{"compound": "Ca3LaGe8", "space_group": "P-4m2", "method": "PBE", "DOS near EF (about ±0.4 eV) [states/eV per atom]": 0.338}
{"compound": "t-platinum dibismuthide", "system": "-3% equibiaxial strain in (0001)", "method": "r2SCAN", "out-of-plane strain normal to (0001) [%]": 4.193}
{"compound": "ordered CuAl0.5Ga0.5O2", "space_group": "Imm2", "system": "+1% equibiaxial strain in (001)", "method": "PET-OMat-S (machine-learned potential)", "average volume per atom [Å³/atom]": 10.9}
{"compound": "ZnS", "space_group": "P63mc", "system": "+1.6% biaxial strain in the (11-20) plane", "method": "Stillinger-Weber (force field)", "strain-induced change in total energy [meV per atom]": 2.960, "mean in-plane stress σ∥ (positive = tensile) [GPa]": 1.510}
{"compound": "TiBi2S6", "space_group": "Fdd2", "system": "-0.75% equibiaxial strain in (001)", "method": "PBE", "longest Bi bond length in the first coordination shell [Å]": 2.719, "out-of-plane strain normal to (001) [%]": 0.364}
{"compound": "SnSi3O8", "space_group": "C2/m", "system": "-3% biaxial strain in the (010) plane, other dimensions held", "method": "PBE", "calculated Eg (direct) [eV]": 3.717}
{"compound": "copper indium oxide", "space_group": "Pna21", "system": "under 8 GPa", "method": "r2SCAN+D4", "remark": "doubtful: it includes the strain energy of another functional's geometry", "ΔH relative to P4mm [meV per atom]": -142.8}
{"compound": "ε-titanium(II) hydride", "space_group": "I4/mmm", "method": "WC", "remark": "doubtful", "mean carrier speed at the Fermi energy [10⁵ m/s]": 2.404}
{"compound": "HfTaC2", "space_group": "P2/m", "system": "+2.4% uniaxial strain parallel to [100]", "method": "PBE", "average volume per atom [Å³/atom]": 12.0}
{"compound": "molybdenum(IV) selenide", "system": "ultrathin sheet, in-plane εxx = εyy = +0.5%", "method": "RPBE", "calculated Eg (direct) [eV]": 1.300}
{"compound": "boron nitride", "space_group": "Fmm2", "system": "+2.4% axial strain along [100] at fixed cross-section", "method": "GFN1-xTB (tight binding)", "strain-induced change in total energy [meV per atom]": 13.29, "σ (uniaxial, tension positive) [GPa]": 18.66}
{"compound": "antiferrodistortive strontium titanium trioxide", "system": "applied [110]–[001] shear of +3%", "method": "PBEsol", "calculated Eg (direct) [eV]": 1.886, "measured": "unstrained SrTiO3 (perovskite, I4/mcm): band gap 3.26 eV (single crystal, 3 K, optical absorption)"}
{"compound": "orthorhombic SiS2", "space_group": "Ibam", "method": "LDA", "calculated energy gap [eV]": 2.41}
{"compound": "wurtzite gallium monoarsenide", "method": "LDA", "average volume per atom [Å³/atom]": 22.2, "measured": "GaAs (F-43m): volume 22.59 Å³/atom (diffraction)"}
{"compound": "ordered GaTe0.5Se0.5", "space_group": "P63mc", "method": "PET-MAD-S 1.6+D3(BJ) (machine-learned potential)", "average volume per atom [Å³/atom]": 27.3}
{"compound": "ordered Mg0.75Cd0.25O", "space_group": "Pm-3m", "system": "-1% equibiaxial strain in (111)", "method": "r2SCAN", "average volume per atom [Å³/atom]": 10.4}